Simulation summary

hexagonal LaSb2As3 (space group P-6m2)
functional: PBE
B0: 60 GPa

cubic barium zirconate (space group Pm-3m), [111] axis strained uniaxially by +1.2%
functional: LDA
remark: doubtful
harmonic mean of the directional hole effective masses: 1.188 m₀

tetragonal LaTaO4 (lanthanum tantalate) (space group P-4m2)
functional: PBEsol
remark: without LO-TO splitting
highest-frequency Γ mode without LO–TO splitting: 649 1/cm
observed: LaTaO4 (P21/c): highest zone-centre phonon 832 cm⁻¹ (polycrystal, 97.5% dense, infrared reflectivity fit)

trigonal PtRhNiAl3 (space group P3m1)
functional: PBEsol
c-axis resistivity scaling figure of merit (ρ0λ): 8.445 10⁻¹⁶ Ω m²